Computed values

Within GW (G₀W₀@LDA), HSeY (#187) (biaxially strained by +1.5% in the (0001) plane) is found to have a computed VBM–CBM gap of 2.10 eV.
Within PET-OMat-S (machine-learned potential), Ag5I2N (#166) is found to have a mean atomic volume of 23.3 Å³/atom.
Br4Ca4Ge (#215) was studied in PBEsol, where its elastic stiffness constant C11 equals 45.13 GPa, its elastic stiffness constant C12 equals 19.80 GPa and its elastic stiffness constant C44 equals -2.05 GPa.
Within PBEsol, GaAlO3 (Pmn21) (+1% biaxial strain in the (001) plane) is found to have a mean atomic volume of 14.4 Å³/atom.
Within r2SCANh, ordered W0.5Mo0.5Se2 (#187) (under biaxial strain of +2.4% in the (0001) plane, other dimensions fixed) is found to have a computed smallest direct gap of 1.689 eV. Experimentally, unstrained W0.5Mo0.5Se2 (alloy, P63/mmc) has a smallest direct gap of 1.56 eV (optical absorption at room temperature).
RbKCl2 (P4/mmm) (-0.8% uniaxial strain along [001]) was studied in PBE, where its mean strain normal to the load axis equals 0.087 %.
Within LDA (VWN), dinickel germanide (#194) is found to have a mean density of states in a window of roughly ±0.2 eV centred on EF of 0.614 states/eV per atom.
ZrSiO4 (Cmmm) was studied in PBEsol, where its directionally averaged hole effective mass (harmonic mean) equals 1.704 m₀.